First-principles data

| compound | space group | functional | bulk modulus [GPa] | observed |
|---|---|---|---|---|
| IrRuSi2 | Pmn2_1 | DFT (PBEsol) | 250 | - |
| BaZrP2 | R-3m | PET-OMAD-S (machine-learned potential) | 75 | - |
| W5Ru | Cmmm | PET-OMat-S (machine-learned potential) | 281 | - |
| AgCdI3 | C2/m | DFT (PBEsol) | 15 | - |
| CaMg6In2 | P4/mmm | PET-OMat-S (machine-learned potential) | 34 | - |
| HfTa2W3C6 | P4/mmm | PET-MAD-S 1.6 (machine-learned potential) | 309 | - |
| ordered MoGe0.25Si1.75 | Pmm2 | SevenNet-l3i5 (machine-learned potential) | 205 | - |
| ordered Ga0.8Al0.2N | R3m | DFT (PBEsol) | 191 | - |
| NaAg3ZrSe4 | P-43m | PET-OMAD-S (machine-learned potential) | 34 | - |
| caesium azide | R-3m | PET-OMAD-S (machine-learned potential) | 14 | CsN3 (I4/mcm): bulk modulus = 18 GPa |
| NiRhAl2 | R3m | PET-OMat-S (machine-learned potential) | 136 | - |
| MgHgGe2P4 | I-4 | PET-MAD-S 1.6+D3(BJ) (machine-learned potential) | 72 | - |
| zirconium disulphide | C2/m | DFT (r2SCAN) | 51 | ZrS2 (P-3m1): bulk modulus = 32.7 GPa (powder, synchrotron XRD without pressure medium) |
| ordered Sn1.5Si1.5N4 | R-3m | HISS+SOC | 272 | - |
| Ca2NiPtN | P4/mmm | hybrid DFT (HSE06) | 90 | - |
| Nb2Ni | I4/mcm | PET-OMat-S (machine-learned potential) | 186 | - |
| TiAgZnGa | P4mm | PET-OMAD-S (machine-learned potential) | 107 | - |
| pyrite-type silicon(IV) oxide | Pa-3 | PET-OMAD-S (machine-learned potential) | 330 | SiO2 (amorphous, fused quartz): bulk modulus = 36.5 GPa (approximate) |
| ZrAuIn | P63mc | DFT (PBEsol) | 113 | - |
| ordered Ga0.8Al0.2As | I-4m2 | DFT (PBEsol) | 70 | - |
| ordered Al0.125In0.75Ga0.125N | P3m1 | PET-OMAD-S (machine-learned potential) | 140 | - |
| In2Al2PBi3 | P-4m2 | DFT (r2SCAN) | 47 | - |
| LaCN2F | Cmcm | PET-OMAD-S (machine-learned potential) | 89 | - |
| YRu2GeP | I4mm | PET-OMat-S (machine-learned potential) | 148 | - |
| SrMgAu2Al2 | P-3m1 | hybrid DFT (HSE06) | 65 | - |
| SrHOI | P6_3mc | DFT (PBEsol) | 34 | - |
| PtAu2Zn | P4mm | PET-OMat-S (machine-learned potential) | 145 | - |
| Fe2CuAl3 | P4/mmm | PET-OMat-S (machine-learned potential) | 147 | - |
| ZrPdSi | Pnma | PET-OMAD-S (machine-learned potential) | 156 | - |
| BaTlS6I | P-6m2 | hybrid DFT (HSE06) | 13 | - |
| YIrP2 | I-4m2 | PET-OMat-S (machine-learned potential) | 131 | - |
| Sc2AuIn | P4/mmm | hybrid DFT (HSE06) | 89 | - |